Calculated properties

Compound	Symmetry	Case	Method	Remark	IP [eV]	experimental value
Al4PAs2Sb	R3m	(11-20) surface, 10.2 Å film	PBEsol	-	5.02	-
InTe	R3m, no. 160	2D slab, thickness of 2 layers	HSE06	doubtful	5.38	-
Bi$_{2}$Sb$_{2}$Te$_{5}$Se	Cm, no. 8	2D slab, thickness 1 layer	PBE+D3(BJ)	doubtful	5.28	-
(11$\bar{2}$0) Al$_{3}$InAsSb$_{3}$ surface	R3m, no. 160	13.0 Å thick film	HSEsol	-	5.08	-
(110) zinc-blende AlN surface	-	6.2 Å thick film	PBE0@PBE	-	7.04	AlN (P63mc): ionisation energy = 9.5 eV (air-exposed epitaxial film, unchanged after sputter and anneal, synchrotron ARUPS)
(100) Ga$_{2}$AlP$_{3}$ surface	Imm2, no. 44	3.9 Å thick film	PBEsol	-	5.73	-
GeBi$_{2}$S$_{2}$Te$_{2}$	R3m, no. 160	2D slab, thickness 1 layer	HSE06	doubtful: the step to a band edge, which was taken from another method's bands, may not hold here	5.43	-
2H-WS2	P63/mmc	sheet, 5 layers	HSE06@PBE	-	5.33	WS2 (R3m): ionisation energy = 5.74 eV (film, 1 layer)
(110) Sc$_{2}$GaAlN$_{4}$ surface	P4/mmm, no. 123	6.5 Å thick film	SCAN	-	3.95	-
(110) GaAs surface	-	22.4 Å thick film	optB88-vdW	-	5.01	ionisation energy = 5.5 eV (zinc blende, single crystal, (110) face, cleaved in UHV)
(010) GeSiN$_{2}$O surface	Cm, no. 8	8.9 Å thick film	r2SCAN	-	6.83	-
(10$\bar{1}$0) WZ AlAs surface	-	17.4 Å thick film	WC	-	5.34	AlAs (F-43m): ionisation energy = 6 eV
PbSnO2	I-4m2	sheet, 1 layer	vdW-DF2	-	4.62	-
orthorhombic tridymite (SiO2)	C2221	(110) surface, 4.4 Å film	PBE+D4	-	8.54	SiO2 (amorphous): ionisation energy = 9.4 eV
SnS$_{2}$	-	2D slab	PBEsol	-	6.73	-
OsSe$_{2}$	-	thin (001)-oriented layer, approximately 9 Å thick, with Te on the outermost Se sites	PBEsol	-	4.61	-
(010) YSc$_{2}$N$_{3}$ surface	Immm, no. 71	4.6 Å thick film	LDA	-	3.38	-
(110) GaP surface	-	7.7 Å thick film	HSE06@PBE	-	5.80	ionisation energy = 5.98 eV (single crystal, (110) face, 1x1 surface)
(010) ordered Si$_{0.5}$Ge$_{0.5}$ surface	Amm2, no. 38	9.9 Å slab, dangling bonds saturated with H	PBE	-	4.48	-
(10$\bar{1}$0) 4H-SiC surface	-	5.3 Å slab, dangling bonds saturated with H	HSE06@PBE	-	5.73	-
(001) GeO$_{2}$ surface	P4$_{3}$2$_{1}$2, no. 96	9.1 Å thick film	HSE06@PBE	-	9.50	-
(11$\bar{2}$0) ordered Mg$_{0.5}$Cd$_{0.5}$S surface	P3m1, no. 156	8.1 Å thick film	HSE06@PBE	-	7.00	-
(110) MgO surface	-	11.9 Å thick film	PBE	-	4.66	MgO (Fm-3m): ionisation energy = 9.1 eV (UPS)
BiTeI	-	substitutional Si on the Bi site (Si$_{Bi}$) in a sheet, +0.75% in-plane biaxial strain, 25% Si doping	r2SCAN	doubtful	5.42	-
(001) TiGe$_{2}$O$_{6}$ surface	C2, no. 5	5.9 Å thick film	revTPSS	-	7.85	-
(11$\bar{2}$0) CdMgSSe surface	R3m, no. 160	8.3 Å thick film	HSE06@PBE	-	6.67	-
ZrO2	-	(101) film, about 15 Å thick, with S for the outermost O	r2SCAN+D3(BJ)	-	7.42	-
ordered SnS$_{1.5}$Se$_{0.5}$	Cm, no. 8	2D slab, thickness of 2 layers	r2SCAN+D3(BJ)-ATM	doubtful	6.46	-
scotlandite (PbSO$_{3}$)	-	(010) surface plane, 8.0 Å thick film	HSE06@PBE	-	6.81	-
ZrSe2	Pca21	(100) surface, 13.3 Å film	PBEsol	-	4.10	ZrSe2 (P-3m1): ionisation energy = 6.12 eV (single crystal, (001) face, photoemission)
tetradymite-type Sb$_{2}$SeTe$_{2}$	-	2D slab, thickness 1 layer	HSE03	-	5.07	-
LiInS$_{2}$	-	thin (11$\bar{2}$0)-oriented layer, with a thickness of about 8 Å, orientation given in the ordered crystal's own axes	PBE+D4	-	6.49	-